Calculated properties

CdCl2 in P-4m2 by PBE+D3(BJ) => electron effective mass m* 0.38 m₀
Fe-Co compound Fe5Co in #65, (010) surface, 4.0 Å thick film by r2SCAN => magnetic moment 2.67 Bohr magnetons per atom
Co-Pt-Ni compound CoPt2Ni3 in #12 by PBE => cell length a 13.55 Å, cell parameter along the b axis 2.670 Å, length of lattice vector c 4.466 Å, mass per unit volume 13.59 g/cm^3, mean nearest-neighbour distance 2.558 Å, β angle of the conventional unit cell 109.0 deg
TiSi2TaC4 in P3m1, neutral O interstitial, 32-atom cell, from the pure elements by SevenNet-0 (machine-learned potential) => formation energy E_f -1.11 eV
HfO2 in Pbca by PBE => mean atomic volume 11.8 Å^3/atom; vs experiment: volume = 11.04 Å³/atom (diffraction)
CuSnO2 (copper tin oxide) in #99, two-dimensional (2D) nanosheet, 3-layer by PBE+D3(BJ) (remark: doubtful) => work function 5.04 eV
PtNiSi2 in P4mm, (110) surface, 9.2 Å film by vdW-DF2 => electronic density of states near the Fermi level (within about 0.2 eV) 0.226 states/eV per atom
ordered Cs0.75Rb0.25Br0.5I0.5 in #166, neutral iodine-site vacancy, 32-atom host supercell, chemical potentials taken from the elemental phases by PET-OMat-S+D3(BJ) (machine-learned potential) => formation energy E_f 3.50 eV